DFT results

hafnium vanadium oxide (Hf3VO8) in Amm2 was studied in MACE-MPA-0 (machine-learned potential), where its min. optical phonon freq. at Γ (imag. as negative) equals -189.9 1/cm.
Within r²SCAN, VCuI2F in C2/m (remark: doubtful: it includes the strain energy of another functional's geometry) is found to have a formation energy per atom of -1.1 eV per atom.
Within r²SCAN, lanthanum scandium gallium oxide (La2ScGaO6) in Fm-3m is found to have a me* of 0.64 m_e.
Within vdW-DF-cx, NbMo2VS8 in P-6m2 is found to have a net magnetic moment μ of 0.1 μ_B/atom.
Within rSCAN, intermetallic MnFePd6 in P4/mmm is found to have a density of states within about 0.2 eV of the Fermi energy of 0.629 states/eV per atom, a spin polarisation near the Fermi level of -35.38 % and a maximum site-projected spin moment of 4.058 μ_B.
Within PBE+D3(BJ), HgZnSeTe in P2 (biaxially strained by -3% in the (001) plane) (remark: doubtful: the gap is so narrow that the bands may be crossed or inverted) is found to have a calculated bandgap energy of 0.1 eV.
zinc-blende GaN in F-43m was studied in vdW-DF-cx, where its calculated bandgap energy equals 1.7 eV. In the lab, it shows a band gap of 3.3 eV (zincblende, low temperature).
Within LDA, AlB3N2As2 in R3m (remark: doubtful: it includes the strain energy of another functional's geometry) is found to have a formation energy per atom of -0.5 eV per atom.
wurtzite AlAs in P63mc was studied in RPBE+D3, where its min. optical phonon freq. at Γ (imag. as negative) equals 68.65 1/cm.
Within PBEsol, InAl2PAs2 in I-4m2 is found to have a mh* (harmonic average over directions) of 0.201 m_e.
delafossite CuRhO2 in R-3m (+1.6% uniaxial deformation along [1-100]) was studied in PBEsol, where its calculated direct band gap equals 0.971 eV.
Within SevenNet-l3i5 (machine-learned potential), silver chromium zirconium selenide (AgCrZrSe4) in P2/m is found to have a shear modulus (VRH average) of 12.67 GPa, a Young's modulus E in the Hill approximation of 34.73 GPa, a Poisson's ratio (Hill) of 0.370, an aggregate compressional wave velocity VP of 3.299 km/s, a polycrystalline transverse sound velocity of 1.497 km/s and a ΘD (elastic) of 174.7 K.
InSbO4 in P-4m2 (under 2 GPa pressure) was studied in PBEsol (remark: doubtful), where its density of states within about 0.2 eV of the Fermi energy equals 0.024 states/eV per atom.
tantalum niobium oxide (TaNbO5) in P21/m (biaxially strained by +3.6% in the (001) plane) was studied in HSE06@PBE, where its calculated bandgap energy equals 3.4 eV.
Within PBE, half-Heusler TiPtGe in F-43m is found to have an ε(0) of 25.
Hf2ZrSe3Te3 in P3m1 (biaxially strained by +1% in the (0001) plane) was studied in r²SCAN+rVV10, where its density of states within about 0.2 eV of the Fermi energy equals 0.124 states/eV per atom.
Within r²SCAN, SnSi6C7 in R3m is found to have a me* of 0.44 m_e.
Within PBEsol, scandium aluminum oxide (ScAl3O6) in Cm is found to have a calculated direct band gap of 4.391 eV.
Within PBEsol, tantalum titanium vanadium silicide (TaTi2VSi4) in Pmm2 is found to have a density of 6.420 g/cc, an average distance from each atom to its closest neighbor of 2.551 Å, an a-axis lattice constant of 3.474 Å, a unit-cell parameter b of 7.522 Å, a lattice constant c of 4.355 Å and a mean bond length between the Ta site and its 12 nearest neighbours of 2.742 Å.
Within r²SCAN+rVV10, zinc-blende PbTe is found to have a V/N of 47 Å3/atom. When PbTe (Fm-3m) is measured, the volume is 33.61 Å³/atom (298 K, diffraction).
chromium sulfide (Cr2S3) in R-3 (+2.4% uniaxial deformation along [0001]) was studied in LDA, where its V/N equals 15 Å3/atom.
Within GFN1-xTB (tight binding), cobalt nickel silicide (Co3Ni2Si10) in C2/m (sheared by +4.5% between the [100] and [010] axes) is found to have a ΔE vs. the undeformed cell of 1.687 meV/atom and a shearing stress (τ) of 0.971 GPa.
HfGeSi2O8 in Pm was studied in PBE, where its mh* (harmonic average over directions) equals 1.663 m_e.
intermetallic TaNb2MoCo8 in R3m was studied in PBEsol, where its formation energy per atom equals -0.2 eV per atom.